Crystal	Case	expt.	Method	Density of states within about 0.2 eV of the Fermi level [states/eV per atom]	Mean Fermi velocity [10⁵ m/s]	Drude plasma energy (mean over directions) [eV]	Drude plasma energy (in the basal plane) [eV]	Drude plasma energy (along c) [eV]	Resistivity times mean free path, ρλ (mean over directions) [10⁻¹⁶ Ω m²]
α-tantalum metal	+1% biaxial strain in the (001) plane, other dimensions held	unstrained Ta (Im-3m): plasma energy 7.2 eV (295 K, Drude fit), plasma energy 6.2 eV	r2SCAN	1.279	6.033	8.659	8.614	8.750	4.423